Calculated properties

Calculations on LiP<sub>3</sub>O<sub>8</sub> in C2/m with DFT (PBEsol) yield a lowest zone-centre optic mode frequency (negative when imaginary) of -119.2 1/cm, an orientationally averaged electronic relative permittivity ε<sub>r</sub>,∞ of 2.640, a photon energy at which the absorption coefficient reaches 10 μm⁻¹ of 6.511 eV, a reflectance R at λ = 589 nm of 6.630 %, a 589 nm refractive index of 1.694 and an extinction coefficient at 589 nm of 0.000.
In the lab, ZnGeN2 (alloy, P63mc) shows a refractive index of 2.35 (film, at 632.8 nm, rutile prism coupling). Calculations on ZnGeN<sub>2</sub> in R-3m with DFT (PBEsol) (remark: doubtful: two programs disagree under PBEsol) yield a 589 nm refractive index of 3.110 and an extinction coefficient at 193 nm of 1.492.
With PET-OMat-S (machine-learned potential), we obtain for GaInNi<sub>4</sub>Ti<sub>2</sub> in P4/mmm a bulk modulus B of 145 GPa.
With DFT (r2SCAN), we obtain for ZrRuCoIn in F-43m a polycrystalline shear wave velocity of 3.119 km s⁻¹ and a Debye temperature derived from elastic moduli of 410.9 K.
Calculations on Al<sub>4</sub>Cu<sub>6</sub>Rh<sub>3</sub>Ag<sub>3</sub> in Cm with MACE-MPA-0 (machine-learned potential) yield a Voigt–Reuss–Hill shear modulus of 29.93 GPa, an isotropic Young's modulus in the Voigt–Reuss–Hill (VRH) scheme of 83.27 GPa, a Voigt-Reuss-Hill Poisson ratio ν<sub>VRH</sub> of 0.391, a polycrystalline longitudinal sound velocity of 4.503 km s⁻¹, a polycrystalline shear wave velocity of 1.904 km s⁻¹ and a Debye temperature derived from elastic moduli of 265.3 K.
Calculations on CdCoRhTi in F-43m with WC yield a near-Fermi-level density of states (DOS, window half-width ≈ 0.2 eV) of 0.310 states/eV per atom and a Fermi-surface average of v<sub>F</sub> of 3.314 10⁵ m/s.
With MACE-MPA-0 (machine-learned potential), we obtain for tetragonal EuCo4As3 in #123 (remark: without LO-TO splitting) a top zone-centre optical mode of 300 1/cm.
With MACE-MPA-0 (machine-learned potential), we obtain for Pb<sub>2</sub>FeSeTe<sub>2</sub> in C2/m an enthalpy of formation of -0.2 eV/atom.
With DFT (PBEsol), we obtain for CrPbF<sub>6</sub> in I4/mmm (cell parameters taken from PbMoF<sub>6</sub>) a polycrystalline longitudinal sound velocity of 3.903 km s⁻¹, a polycrystalline shear wave velocity of 2.009 km s⁻¹ and a Debye temperature derived from elastic moduli of 245.2 K.
Calculations on SnBa<sub>2</sub>P<sub>2</sub> in Immm with DFT (r2SCAN) yield a near-Fermi-level density of states (DOS, window half-width ≈ 0.2 eV) of 0.196 states/eV per atom.
Calculations on Ni<sub>2</sub>Ru<sub>3</sub> in R-3m with DFT (PBEsol) yield a near-Fermi-level density of states (DOS, window half-width ≈ 0.2 eV) of 1.390 states/eV per atom, a DOS spin polarization near E<sub>F</sub> of -22.82 % and a largest on-site spin moment of 0.364 μB.
With rSCAN, we obtain for Mo<sub>3</sub>V<sub>5</sub> in P4/mmm (under uniaxial strain of +2.4% in the [001] direction) a near-Fermi-level density of states (DOS, window half-width ≈ 0.2 eV) of 1.052 states/eV per atom.